tetragonal scheelite BiVO4 in I41/a by DFT (PBEsol) -> atomic volume 12.6 A^3/atom [expt.: BiVO4 (Pbcn): volume 13.51 Å³/atom (diffraction)]